Computed values

Sr2Mg7As6 (P-3m1) by r²SCAN+rVV10 → net magnetic moment 0.00 μB per atom
AuTe₂Cl (Cmcm, #63) by r²SCAN+rVV10 → volume 27.1 Å³ per atom [lab value: volume = 26.16 Å³/atom (diffraction)]
BaSrTi₂O₆ (BST 50/50) (Pmm2, #25) by r²SCAN → density 5.55 g/cm³, energy above competing phases 6 meV/atom, cohesive energy 6.45 eV/atom
MgMn₂F₆ (R3, #146) by PBE+U → formation energy -3.24 eV per atom
LiCuSn2 (P-3m1) by r²SCAN → volume 21.2 Å³ per atom
FeSc₂Te₂ (I-42d, #122) by r²SCAN → density 6.08 g/cm³, energy above competing phases 284 meV/atom, cohesive energy 4.24 eV/atom, states at Fermi level 0.26 per eV per atom
KNaTe₃ (Pmmn, #59) by HSE06 → computed band gap 0.83 eV
Li3Pd2Pt (P-62m) by r²SCAN → phonon-limited resistivity at 300 K along the best direction 3.08 μΩ cm
BaAcTe₂ (P4/mmm, #123) by r²SCAN+rVV10 → density 6.53 g/cm³, energy above competing phases 21 meV/atom, cohesive energy 4.69 eV/atom, states at Fermi level 0.36 per eV per atom
CaPd₂Al₃ (P6/mmm, #191) by r²SCAN+rVV10 → net magnetic moment 0.00 μB per atom
(NO₂F)(ClF₅) (Cmc2₁, #36) by r²SCAN+rVV10 → computed band gap 3.64 eV
delafossite LaCuO2 (R-3m) by HSE06 → volume 18.1 Å³ per atom [lab value: volume = 18.10 Å³/atom (diffraction)]
SrCu₄P₂ (R-3m, #166) by r²SCAN → spin polarisation of the current, negative for the minority spin 0.0 %, lowest plasma frequency of any direction 2.59 eV, highest plasma frequency of any direction 3.04 eV, resistivity times mean free path 29.9 10⁻¹⁶ Ω m², resistivity times mean free path, along the best axis 26.7 10⁻¹⁶ Ω m², resistivity times mean free path, along the worst axis 39.0 10⁻¹⁶ Ω m²
Sr₃Pd₂Bi₂S (R-3m, #166) by r²SCAN, from the Fermi surface → mean plasma frequency 3.77 eV
Na₂RuGaH₆ (Fm-3m, #225) by a learned potential, on a structure that the potential relaxed and DFT didn't → volume by a learned potential, on a structure that it relaxed and DFT didn't 9.17 Å³ per atom, formation energy by a learned potential, on a structure that it relaxed and DFT didn't -0.046 eV per atom, energy above rivals by a learned potential, on a structure that it relaxed and DFT didn't 210 meV per atom
LiAlS₂ (lithium aluminum disulfide) (Pmc2₁, #26) by r²SCAN → volume 19.8 Å³ per atom
olivine-type NaHoGeO₄ by Boltzmann equation in r²SCAN → share of the lattice thermal conductivity that is tunnelling between modes at 300 K by the Boltzmann equation in r2SCAN 6 %, mean lattice thermal conductivity at 300 K by the Boltzmann equation in r2SCAN 4.61 W/(m K), ratio of the lattice thermal conductivity in r2SCAN at 300 K in the best direction to that in the worst 1.6, lattice thermal conductivity in r2SCAN at 300 K in the worst direction 3.68 W/(m K), mean width of the phonons, as a share of their frequency, in r2SCAN at 300 K 2.1 %
PtCdPb (F-43m, #216) by r²SCAN → product of λ and the phonons' mean square energy 35 meV², logarithmic mean energy of the phonons that couple in r2SCAN 7.9 meV
Pd3Hg (I4/mmm) by r²SCAN → resistivity at 300 K 8.3 μΩ cm
Au₉Cd₂ (P-1, #2) by r²SCAN → net magnetic moment 0.00 μB per atom
RbBF₄ (rubidium fluoroborate) (Imm2, #44) by r²SCAN → computed band gap 8.45 eV
CsPd₅TlTe₂ (P-6m2, #187) by r²SCAN+rVV10 → formation energy -0.41 eV per atom
Tl2TiO3 (P-1) by HSE06 → computed least direct gap 2.49 eV, computed band gap with spin-orbit coupling 2.22 eV
Pt₂Be (I4/mmm, #139) by r²SCAN → resistivity at 300 K of a square wire 8 nm wide in r2SCAN 9.5 μΩ cm